Simulation summary

| formula | symmetry | case | functional | remark | computed maximum gap around the Fermi energy [eV] | computed HOMO-LUMO energy gap ΔE_HL [eV] | observed |
|---|---|---|---|---|---|---|---|
| orthorhombic Ba3Ti2SnO9 | Cmm2 | neutral Ba-on-Ti antisite, 30-atom cell | hybrid DFT (HSE06) | - | 4.774 | 4.774 | - |
| monoclinic Cs2PbTe2 | C2/c | - | DFT-PBEsol | - | 1.597 | 1.597 | - |
| trigonal Mg3Zn5S5Se3 | P3m1 | neutral Zn-on-Mg antisite (site 3 of 3), 48-atom cell | DFT (r2SCAN) | - | 2.073 | 2.073 | - |
| monoclinic Al4NP3 | Cm | - | mBEEF | - | 1.111 | 1.111 | - |
| monoclinic Mg2Zn5O7 | C2/m | - | r2SCAN0 | - | 4.529 | 4.529 | - |
| cubic Cs2TlTiCl6 | Fm-3m | - | CAM-B3LYP | doubtful | 3.251 | 0.707 | - |
| Cu2HgSiS4 | Pmn21 | Zn substituting for Hg, 1 in 4 | hybrid DFT (HSE06) | - | 1.852 | 1.852 | - |
| monoclinic AgCd2InS4 | Cm | - | LMBJ | - | 1.243 | 1.243 | - |
| monoclinic InGaSe3 | C2/m | - | OFR2 | - | 0.812 | 0.812 | - |
| hexagonal NaH3PNO3 | P63 | Ag atom occupying a Na lattice site, 1 in 6 | hybrid DFT (HSE06) | doubtful: the cell isn't fully relaxed | 5.796 | 5.796 | - |
| monoclinic TeO2 (tellurium dioxide) | C2/c | Bi atom occupying a Te lattice site, 1 in 8 | hybrid DFT (HSE06) | - | 3.545 | 0.000 | undoped TeO2 (amorphous): optical gap = 3.44 eV |
| tetragonal RbLaSiC4N8 | I-4 | neutral C monovacancy, 30-atom cell | r2SCAN+rVV10 | - | 1.572 | 1.572 | - |
| hexagonal Ca3BPO3 | P63/mmc | Ge atom occupying a B lattice site, 1 in 6 | DFT (LDA) | - | 1.789 | 0.087 | - |
| beta-magnesium molybdate | - | Na atom occupying a Mg lattice site (site 1 of 2), 1 in 8 | DFT-PBEsol | - | 3.709 | 0.000 | MgMoO4 (C2/m): optical gap = 4.97 eV (the energy at which the edge's Urbach tails converge, from 100 to 500 K, by optical absorption, on a single crystal) |
| Cd4Sn5GeO16 | P-1 | neutral Ge interstitial, 26-atom cell | RS-DDH | - | 2.156 | 2.156 | - |
| BaAgF5 | P-1 | Br substituting for F (site 2 of 5), 1 in 20 | HISS | - | 4.404 | 3.202 | - |
| Ga4PAs2Sb | P-42m | Ge substituting for As, 1 in 8 | hybrid DFT (HSE06) | - | 0.741 | 0.000 | - |
| trigonal Mo3S5Se | P3m1 | - | r2SCAN+rVV10 | - | 0.695 | 0.695 | - |
| HgPo | P3121 | - | DD-RSH-CAM | - | 0.539 | 0.539 | - |
| monoclinic HgZn7Se8 | Pm | P atom occupying a Se lattice site (site 3 of 8), 1 in 16 | r2SCAN+D3(BJ) | - | 1.214 | 0.000 | - |
| Rb2CdZn2S4 | C2/m | - | hybrid DFT (HSE06) | - | 2.913 | 2.913 | - |
| orthorhombic Ra2MgSb2 | Ibam | K atom occupying a Ra lattice site, 1 in 12 | DFT-PBEsol | doubtful: it relaxed to a cell whose proportions differ from the given one's by over 8% | 0.775 | 0.000 | - |
| magnesium metagermanate ilmenite | - | - | hybrid DFT (HSE06) | - | 6.017 | 6.017 | MgGeO3 (Pbca): optical gap = 5.68 eV (polycrystal, 295 K, diffuse reflectance) |
| chalcopyrite magnesium silicon phosphide | - | Co atom occupying a Mg lattice site, 1 in 16 | SOGGA | - | 0.515 | 0.515 | undoped MgSiP2 (chalcopyrite, I-42d): band gap = 2.03 eV |